Computed values

Crystal	Space group	System	Functional	Result	measured
BaB2O4	R3c	-	r²SCAN	electronic permittivity 2.69; lowest optical vibration at Γ 54 cm⁻¹; highest vibration at Γ, with the longitudinal shift 1548 cm⁻¹	-
Pd5AlI2 (palladium aluminum iodide)	No. 139	-	r²SCAN+rVV10	density 8.29 g/cm³; energy above competing phases 9 meV/atom; cohesive energy 4.02 eV/atom; states at Fermi level 0.33 per eV per atom	density = 8.405 g/cm³ (single crystal, X-ray density, X-ray diffraction)
double perovskite La2ZnPtO6	-	-	r²SCAN	calculated band gap 2.1 eV	-
NaGaGeO4	I-4	-	r²SCAN	net magnetic moment 0.0 μB per atom	-
Cs2K4Au3S2 (cesium potassium gold sulfide)	No. 71	-	a sum over the Fermi surface (r²SCAN on LDA's structure, without spin-orbit coupling)	spin polarisation of the current, negative for the minority spin 0.0 %	-
V-Os-Pd compound V6OsPd	No. 200	-	r²SCAN	net magnetic moment 0.0 μB per atom	-
Rb4HfBi2S (rubidium hafnium bismuth sulfide)	No. 6	-	r²SCAN with spin-orbit coupling	share of the conduction edge's spins on one axis in r2SCAN 99 %; spin splitting at the conduction edge in r2SCAN 45 meV; share of the valence edge's spins on one axis in r2SCAN 100 %; spin splitting at the valence edge in r2SCAN 88 meV; Rashba coefficient of the conduction edge in r2SCAN 0.71 eV Å	-
Pd5InAs (palladium indium arsenide)	No. 123	wavelength: 633, thickness: 10	r²SCAN	least plasma energy over polarisations 3.09 eV; reflectance at 633 nm 65 %; plasmonic quality −ε1/ε2 at 633 nm 0.28; lightness L* 85; redness a* -3; yellowness b* 6	-
Ca2PdTe (calcium palladium telluride)	No. 166	-	r²SCAN+rVV10	net magnetic moment 0.0 μB per atom	-
Na2BeI4 (sodium beryllium iodide)	No. 62	-	r²SCAN	volume 36 Å³ per atom	-
Ni-Cu-Au compound NiCuAu2	No. 123	-	r²SCAN	net magnetic moment 0.0 μB per atom	-
CuBe2BS4	Pmn21	-	r²SCAN	density 3.21 g/cm³; energy above competing phases 5 meV/atom; cohesive energy 4.52 eV/atom	-
BaAl2Te4 (barium aluminum telluride)	No. 97	-	r²SCAN+rVV10	formation energy -1.1 eV per atom	-
RuIrP (ruthenium iridium phosphide)	No. 216	-	r²SCAN	width of the hyperbolic range of photon energy 0.00 eV; chroma C* 15; lightness L* 74; redness a* 15; yellowness b* 5; least plasma energy over polarisations 8.24 eV	-
RbPbF3	R3c	-	r²SCAN, static, by perturbation theory	powder-averaged static d 1.22 pm/V; largest static d for like polarisations 2.32 pm/V	-
LiMoN2 (lithium molybdenum nitride)	No. 160	-	vdW-DF3-opt2	formation energy -0.7 eV per atom	LiMoN2 (R3): formation enthalpy = -390 kJ/mol, or -1 eV/atom (high-temperature calorimetry)
Sn3Se2S4	No. 164	-	r²SCAN+rVV10	net magnetic moment 0.0 μB per atom	-
VSiB	No. 63	-	phonons alone in r²SCAN, at 300 K	mean free path of electrons at 300 K in r2SCAN 19.4 nm	-
Li2CaSiO4	I-42m	-	at 0 K, r²SCAN	largest clamped Pockels coefficient r 0.69 pm/V; largest clamped n³r 3.3 pm/V; clamped n³r over the permittivity along the field in the best direction 0.28 pm/V	-
YBi2O4I	P4/mmm	-	HSE06	calculated band gap 2.2 eV	-
D019 ZrNi3	-	-	r²SCAN	net magnetic moment 0.0 μB per atom	-
SrPbSnI6 (strontium lead tin iodide)	No. 160	-	rev-vdW-DF2	density 5.10 g/cm³; energy above competing phases 41 meV/atom	-
NaSbO2	No. 4	-	r²SCAN	highest vibration at Γ, without the longitudinal shift 676 cm⁻¹; frequency of the strongest Raman line 676 cm⁻¹; scattering efficiency of the strongest Raman line above 50 cm⁻¹ 601.8 10⁻⁹ per cm and steradian; scattering efficiency of all the Raman lines above 50 cm⁻¹, longitudinal ones aside 1995.9 10⁻⁹ per cm and steradian; share of the strongest Raman line in the area of all above 50 cm⁻¹, longitudinal ones aside 30 %	-
MgZn2Se2S	No. 156	temperature: 300	Boltzmann equation in PET-MAD, on a structure that the potential relaxed and DFT didn't	share of the lattice thermal conductivity that is tunnelling between modes at 300 K by the Boltzmann equation in a learned potential 2 %; share of the heat-carrying phonons' scattering that is by four-phonon collisions at 300 K by the Boltzmann equation in a learned potential 11 %; free path beyond which half of the heat is carried at 300 K by the Boltzmann equation in a learned potential 82.7 nm	-